DFT results

AgNO3 [R-3c]; DFT-HSE06; V/N: 13.9 Å3/atom; vs measured: AgNO3 (Pbca): volume 12.97 Å³/atom (diffraction)
In3Ga2N4As [R3m], +2.25% [0001] uniaxial strain; HISS; V/N: 15.7 Å3/atom
LaRhAs [I41md], (001) plane strained biaxially by -1.5%; r2SCAN+SOC; V/N: 21.8 Å3/atom; vs measured: unstrained LaRhAs (I41md): volume 21.84 Å³/atom (diffraction)
Al2In2SnO8 [C2/m]; DFT-PBEsol; V/N: 12.7 Å3/atom
CdHg2Te3 [Cmc21]; Stillinger-Weber (force field); V/N: 33.8 Å3/atom
SrTiSi2O7 [Cmcm]; DFT-r2SCAN; V/N: 12.5 Å3/atom
NbGa [Cmcm]; DFT-PBEsol; V/N: 16.2 Å3/atom
Ga2SnTe [I-42d]; PET-MAD-S 1.6 (machine-learned potential); V/N: 30.2 Å3/atom
inverse spinel Cd2SnO4 [Imma]; DFT-r2SCAN; V/N: 14.0 Å3/atom; vs measured: Cd2SnO4 (Pbam): volume 12.51 Å³/atom (diffraction)
Hf4CuGeN2 [P-6m2]; DFT-r2SCAN; V/N: 15.0 Å3/atom
Cd2SnSiP4 [I-4]; r2SCAN+rVV10; V/N: 23.1 Å3/atom
CuSbS [Pmn21]; MACE-MPA-0 (machine-learned potential); V/N: 19.7 Å3/atom
Rb3TeH [Pm-3m]; DFT-r2SCAN; V/N: 35.3 Å3/atom
CsKS2 [Imm2]; GAM; V/N: 39.9 Å3/atom
SrIn2P2 [R-3m]; DFT-r2SCAN; V/N: 26.4 Å3/atom; vs measured: SrIn2P2 (P63/mmc): volume 25.86 Å³/atom (90 K, diffraction)
BiAsSe3 [R3m], under 3 GPa pressure; MACE-MPA-0+D3(BJ) (machine-learned potential); V/N: 23.9 Å3/atom